Simulation summary

Compound  Symmetry  Case  expt.  Theory  Remark  Atomic volume [Å3/atom]
MnFe3Ni4  I4/mmm, No. 139  -  -  PBE  -  11.5
Sr4AlVO8  C2/m, No. 12  -  -  r²SCAN  -  12.9
NbPCl  P-6m2, No. 187  P = 6 GPa  -  PBE+D3(BJ)  -  16.9
PdCd3  Pm-3m, No. 221  uniaxially strained by +1.5% along [001]  -  vdW-DF2  -  21.2
ordered ZnS0.6Te0.4  R3m, No. 160  uniaxially strained by -1% along [11-20]  -  LDA  -  21.9
zinc-blende gallium nitride  -  P = 8 GPa  GaN (P63mc) at ambient pressure: volume 11.52 Å³/atom (diffraction)  PBE  -  11.4
CaOsO2Se  P4/mmm, No. 123  P = 6 GPa  -  MACE-MPA-0 (machine-learned potential)  -  15.1
Pb2ZrNbO6  R3m, No. 160  -  -  MACE-MPA-0 (machine-learned potential)  -  14.8
AgAu2  Immm, No. 71  -  -  EAM (force field)  -  16.8
W2MoO9  Cmmm, No. 65  -  -  PET-MAD-S 1.6 (machine-learned potential)  -  14.9
WNb2Mo3Co7  R3m, No. 160  under biaxial strain of +1.5% in the (11-20) plane  -  PBEsol  -  12.8
tungsten trioxide  Pm-3m, No. 221  uniaxially strained by +1.5% along [111]  unstrained WO3 (P21/c): volume 13.22 Å³/atom (diffraction)  PBE  -  14.0
CsCl-type ruthenium aluminide  -  under biaxial strain of -2.4% in the (001) plane  unstrained RuAl (Pm-3m): volume 13.39 Å³/atom (diffraction)  r²SCAN  -  13.0
B2 nickel monoaluminide  -  uniaxially strained by +2% along [110]  unstrained NiAl (Pm-3m): volume 11.96 Å³/atom (diffraction)  PET-OMat-S (machine-learned potential)  -  12.1
Ti5SiN8  F-43m  +1% biaxial strain in the (001) plane  -  PET-MAD-S 1.6 (machine-learned potential)  -  10.5
Ni2Cu3  C2/m, No. 12  under biaxial strain of -1.5% in the (001) plane  -  LDA  -  10.4
Al2B2N3As  R3m, No. 160  -  -  PBE+D4  -  10.2
β1-divanadium hydride  -  -  -  PET-OMAD-S (machine-learned potential)  -  9.3
Co3Ni2Si10  C2/m, No. 12  -  -  GFN1-xTB (tight binding)  -  14.1
LiMn2O3  C2/c, No. 15  -  -  r2SCAN+rVV10  not the ground state  9.6
LiHgB2Si2  P-3m1, No. 164  P = 3 GPa  -  PBE  -  14.1
fluorite-type cobalt disilicide  Fm-3m, No. 225  -  volume 12.87 Å³/atom (diffraction)  LDA  -  12.3
PtSTe  P21/m  -  -  PBE+D3(BJ)  -  20.9
ordered Hf0.5Ti0.5O2  P21/c, No. 14  -  -  PBEsol  -  11.4
β-tridymite silica  -  under biaxial strain of +2.4% in the (0001) plane  unstrained SiO2 (P63/mmc): volume 15.23 Å³/atom (diffraction)  non-SCC DFTB (tight binding)  -  16.7
InGa2PAs2  Imm2, No. 44  -  -  PBEsol  -  24.0
Ca2SnPbO6  Fm-3m  -  -  PBE  -  14.3
InCoO3  P63/mmc, No. 194  -  -  PW91  -  11.5
ordered Cd0.5Hg0.5Se0.5Te0.5  R3m, No. 160  P = 2 GPa  -  RPBE  -  32.9
TaNiGa2  I4/mmm, No. 139  -  -  SevenNet-l3i5 (machine-learned potential)  -  15.2
MnFe2Pt3Ni6  Pmm2, No. 25  under biaxial strain of +3.6% in the (100) plane  -  MACE-MPA-0 (machine-learned potential)  -  13.0
ordered Mg1.5Cd0.5CoTe3  Pm, No. 6  -  -  PBE  -  31.8